Simulation summary

K2AcLaSe4 (P2/m, No. 10) | DSH | calculated band gap 3.92 eV
In3GaPSb3 (R3m, No. 160), external pressure of 2 GPa | HSE | volume 30.0 Å³/atom
Cu2CdSnSe2S2 (Fmm2, No. 42) | r²SCAN | energy of formation -0.49 eV/atom
B19 TiAu (Pmma, No. 51), biaxial ε∥ = +1%, (001) plane | EAM (force field) | volume 18.1 Å³/atom; vs experiment: unstrained TiAu (Pm-3m): volume 17.23 Å³/atom (diffraction)